Computed values

At the DFT-PBEsol level, the potassium calcium cadmium antimonide K$_{2}$CaCdSb$_{2}$ (P$\bar{4}$m2) (remark: doubtful) shows a static dielectric constant of 14.

According to MACE-MPA-0 (machine-learned potential), intermetallic Zr$_{3}$IrCu$_{2}$Zn$_{3}$ (P$\bar{6}$2m) has a shear modulus (Hill average) of 42.70 GPa, a Young's modulus (Hill average) of 113.9 GPa, an elastic constant C11 of 194.9 GPa, an elastic constant C12 of 79.38 GPa, an elastic constant C13 of 97.38 GPa and an elastic constant C33 of 118.0 GPa.

At the MACE-MPA-0 (machine-learned potential) level, intermetallic Sc$_{3}$Ag$_{2}$Zn (P4/mmm) (remark: without LO-TO splitting) shows a highest zone-center phonon of 175 cm-1.

According to DFT-HSE06, PbGe$_{2}$Si$_{5}$ (I$\bar{4}$2m) has a formation energy of 0.1 eV/atom.

According to revTPSS, IrO2 (P42/mnm) has a calculated band gap of 0.0 eV. Measurements on IrO2 (P42/mnm) find a band gap of 0 eV (rutile, metallic, no gap).

According to DD-RSH-CAM, ordered Rb$_{0.5}$Li$_{0.5}$Br (Immm) has a calculated band gap of 7.4 eV.

According to r2SCAN+D3(BJ), the tantalum niobium tin sulfide Ta$_{2}$NbSnS$_{8}$ (Pmm2) has a formation energy of -1.0 eV/atom.

At the PBEsol+DMFT level, the silver chromium bismuth bromide AgCr$_{2}$BiBr$_{8}$ (I422) (remark: not the ground state) shows a largest lasting moment of a d shell in the paramagnet of 4.050 μB and a largest instantaneous moment of a d shell of 4.115 μB.

According to PET-OMat-S+D3(BJ) (machine-learned potential), ordered Hg$_{0.8}$Cd$_{0.2}$Se$_{0.2}$Te$_{0.8}$ (R3m) ([11$\bar{2}$0], [0001] shear strain component = +2.4%) has an energy relative to the unstrained cell of 0.621 meV/atom and a shear stress of 0.255 GPa.

At the SOGGA level, Sc3Pt2Al (Immm) shows a volume of 18 Å³/atom.

At the DFT-HSE06 level, the strontium scandium oxide Sr$_{3}$Sc$_{4}$O$_{9}$ (R$\bar{3}$m) shows a volume of 14 Å³/atom.

At the BEEF-vdW level, intermetallic NbZn$_{2}$Ga (P4/mmm) (remark: without LO-TO splitting) shows a highest zone-center phonon of 238 cm-1.

According to rSCAN, Ti$_{2}$C (dititanium carbide) (P$\bar{3}$1m) has a volume of 13 Å³/atom.

At the SevenNet-l3i5 (machine-learned potential) level, the cesium silver bromide Cs$_{2}$AgBr (P4/mmm) (remark: without LO-TO splitting) shows a highest zone-center phonon of 73 cm-1.

According to WC, YPdGa2 (R-3m) has a density of states within about 0.2 eV of the Fermi level of 0.445 states/eV per atom and a mean Fermi velocity of 5.613 10⁵ m/s.

At the DFT-PBEsol level, intermetallic VRu$_{3}$ (Pm$\bar{3}$m) shows a volume of 13 Å³/atom.

According to optB88-vdW, Sc$_{2}$SiSe (P4/mmm) has a density of states within about 0.2 eV of the Fermi level of 0.245 states/eV per atom and a mean Fermi velocity of 4.657 10⁵ m/s.

According to PET-OMat-S (machine-learned potential), the lanthanum iron nickel oxide La$_{2}$FeNiO$_{6}$ (R$\bar{3}$) has a shear modulus (Hill average) of 66.65 GPa, a Young's modulus (Hill average) of 173.6 GPa, an elastic constant C11 of 240.2 GPa, an elastic constant C12 of 113.1 GPa, an elastic constant C13 of 91.76 GPa and an elastic constant C33 of 247.2 GPa.

At the DFT-r2SCAN level, orthorhombic LaScO3 (Pnma) (+2.4% uniaxial strain along [010], other dimensions held) shows a lowest optical phonon at the zone centre (negative if imaginary) of 89.68 cm⁻¹, a mean electronic relative permittivity of 4.613 and a long-wavelength refractive index (mean over directions) of 2.148. In the lab, LaScO3 (Pnma) shows a refractive index of 2.15 (film, ellipsometry at 400 nm).

According to DFT (LDA), CaTlO6I (P312) has a mean electronic relative permittivity of 3.984 and a long-wavelength refractive index (mean over directions) of 1.996.

At the TPSS level, ScMn5 (F-43m) (remark: not the ground state) shows a magnetic moment of 2.9 μB/atom.

At the DFT-PBEsol level, Ti2Co3Al (R-3m) (remark: without LO-TO splitting) shows a highest zone-center phonon of 522 cm-1.

According to r2SCAN+rVV10, intermetallic Au$_{5}$Ni (P4/mmm) has a volume of 16 Å³/atom.

According to MACE-MPA-0 (machine-learned potential), TiCr2 (Fd-3m) (+3% biaxial strain in the (001) plane, other dimensions held) has an energy relative to the unstrained cell of 27.76 meV/atom and a mean in-plane stress, positive in tension of 10.31 GPa.